Computed values

r2SCAN meta-GGA gives LaHfSbO₆ (P312, trigonal) a volume per atom of 14.4 Å3/atom.
DFT (PBEsol) gives RaF2 (Fm-3m) a volume per atom of 21.1 Å3/atom. Experiment gives RaF2 (Fm-3m) a volume of 21.52 Å³/atom (diffraction).